Formula & Symmetry & System & Theory & Remark & Result & expt. \\
\hline
CaHgC4N4S4 & I-4 & - & PBEsol & - & mean atomic volume 20.5 Å^3/atom & - \\
tetragonal ordered PtSe₀.₇₅S₀.₂₅ & I4̄2m, no. 121 & - & r²SCAN+rVV10 & doubtful: it includes the strain energy of another functional's geometry & alloy formation enthalpy from the P42/mmc parent compounds PtS and PtSe 14.69 meV atom⁻¹ & - \\
monoclinic magnesium tantalum niobium nitride (Mg₄TaNbN₆) & C2, no. 5 & - & HSE06 & - & theoretical band gap E_g 2.51 eV & - \\
tetragonal potassium strontium antimonide (KSrSb) & P4/nmm, no. 129 & in the unit cell of KCaSb & PBEsol & - & theoretical lowest direct bandgap 1.421 eV & - \\
tetragonal ordered Mg₀.₂Cd₀.₈S & I4̄m2, no. 119 & - & r2SCAN & without LO-TO splitting & ω_max(Γ) 363 cm-1 & - \\
rhombohedral indium gallium aluminum arsenide (In₂GaAl₂As₅) & R3m, no. 160 & - & HSE06 & - & theoretical lowest direct bandgap 0.999 eV & - \\
Ga3P2As & P3m1 & -3% biaxial strain in the (0001) plane & r2SCAN & - & lattice constant a 3.787 Å; c-axis lattice parameter 9.691 Å; calculated density 4.774 g/cm3; mean NN distance 2.342 Å; d_min(As–first shell) 2.373 Å; distance from As to its farthest first-shell neighbor 2.440 Å & - \\
hexagonal nickel zinc silicide (Ni₃ZnSi₂) & P6/mmm, no. 191 & - & PBEsol & - & lowest optical-branch frequency at the BZ center (negative for an imaginary mode) 72.23 cm-1; phonon-induced electrical resistivity parallel to the basal plane at room temperature 38.20 μΩ-cm; phonon resistivity ρ_ph parallel to c at room temperature 6.774 μΩ-cm; total EPC strength λ 0.299; electron mean free path at room temperature 7.311 nm & - \\
SnPb7Si4 & P1 & - & MACE-MPA-0 (machine-learned potential) & - & mean atomic volume 31.3 Å^3/atom & - \\
4H-tin disulfide & - & - & rVV10 & without LO-TO splitting & ω_max(Γ) 330 cm-1 & SnS2 (P-3m1): highest zone-centre phonon 339 cm⁻¹ (single crystal, room-temperature far-infrared reflectivity) \\
rhombohedral calcium mercury chloride (CaHgCl₂) & R3̄m, no. 166 & - & r2SCAN & - & mean atomic volume 32.9 Å^3/atom & - \\
tetragonal HfAgCu intermetallic & P4/nmm, no. 129 & - & PBEsol & - & electronic density of states near the Fermi level (within about 0.2 eV) 0.522 states/eV per atom; C11 144.7 GPa; C12 155.2 GPa; C13 120.8 GPa; C33 207.0 GPa; C44 53.65 GPa & - \\